Computed values

At the PET-MAD-S 1.6 (machine-learned potential) level, Al6N5P in P3m1 shows a cell volume per atom of 12 Å³ per atom.
At the LDA level, ordered InP0.5As0.5 in P-4m2, tetragonal (+1% biaxial strain parallel to (100)) shows a min. optical phonon freq. at Γ (imag. as negative) of 60.58 cm^-1.
At the revPBE level, Mn2PtNi5 in Pmmm, orthorhombic shows a net magnetization of 1.2 μB per atom.
According to PBE+D3(BJ), WMo3S8 in Cm has a minimum first-shell coordination distance d_min of S of 2.399 Å and a distance from sulfur to the furthest atom in its first coordination sphere of 2.407 Å.
At the CHGNet 0.3.0 (machine-learned potential) level, HfV3O8 in P-4m2 (remark: without LO-TO splitting) shows a highest phonon wavenumber at q = 0 (without LO–TO splitting) of 593 cm^-1.
According to PET-OMAD-S+D3(BJ) (machine-learned potential), ordered W0.5Mo0.5SSe in P-6m2, hexagonal has a formation enthalpy of -0.8 eV per atom.
According to PBEsol, Pt in Fm-3m has a cell volume per atom of 15 Å³ per atom. When it is measured, the volume is 15.09 Å³/atom (diffraction).
At the PBE level, ordered Mg0.5Zn0.5Sn0.5Si0.5O3 in R3, rhombohedral (remark: doubtful) shows a directional harmonic mean hole mass ⟨1/m_h*⟩⁻¹ of 3.613 mₑ.